{"compound": "rock-salt calcium monoselenide", "space_group": "Fm3̄m", "method": "BEEF-vdW", "formation energy [eV per atom]": -2.08, "lab value": "formation enthalpy = -368.2 kJ/mol (B1, 298.15 K)"}
{"compound": "kesterite CZGeS", "space_group": "I4̄", "method": "RPBE", "lattice constant a [Å]": 5.430, "lattice constant c [Å]": 10.767, "lab value": "a = 5.343, c = 10.511 Å (295 K, neutron powder Rietveld refinement)"}
{"compound": "La4Ni3O10", "space_group": "Cmce", "method": "DFT (r2SCAN)", "spin moment of Ni [μB]": 1.30}
{"compound": "CdO", "space_group": "Fm-3m", "method": "r2SCAN+D3", "highest phonon at Γ with LO-TO splitting [cm⁻¹]": 464, "LO phonon at Γ [cm⁻¹]": 464, "lab value": "zone-centre LO phonon = 527 cm⁻¹ (cubic)"}
{"compound": "nine-layer rhombohedral barium ruthenium trioxide", "method": "BEEF-vdW", "lattice constant a [Å]": 5.824, "lattice constant c [Å]": 21.992, "lab value": "a = 5.755, c = 21.621 Å (diffraction)"}
{"compound": "Zn4Si2O7(OH)2·H2O", "space_group": "Imm2", "method": "optB86b-vdW", "calculated band gap [eV]": 3.24}
{"compound": "Ba4Ag3Ge20", "space_group": "Pm-3n", "method": "SCAN", "lattice constant a [Å]": 10.831, "lab value": "a = 10.84 Å (diffraction)"}
{"compound": "platinum", "method": "PBEsol, at 300 K with vibrations, on the crystal relaxed again in that", "volume [Å³ per atom]": 15.2, "lab value": "volume = 15.08 Å³/atom (diffraction)"}
{"compound": "cubic perovskite CsCaCl3", "space_group": "Pm-3m", "system": "on the r2SCAN+rVV10 structure", "method": "hybrid DFT (HSE06)", "calculated band gap [eV]": 6.85}
{"compound": "orthorhombic HgBaS₂", "space_group": "Pmc2₁", "system": "structure from r2SCAN with the rVV10 vdW correction", "method": "r2SCANh", "calculated least direct gap [eV]": 2.03}
{"compound": "Cs2Cd3Te4", "space_group": "Ibam", "method": "DFT (LDA)", "volume [Å³ per atom]": 35.3, "lab value": "volume = 37.08 Å³/atom (diffraction)"}
{"compound": "cubic niobium(III) nitride", "method": "LAK", "lattice constant a [Å]": 4.450, "lab value": "a = 4.389 Å (cubic NbN III, nitrogen-deficient, 11.8-12.4% N)"}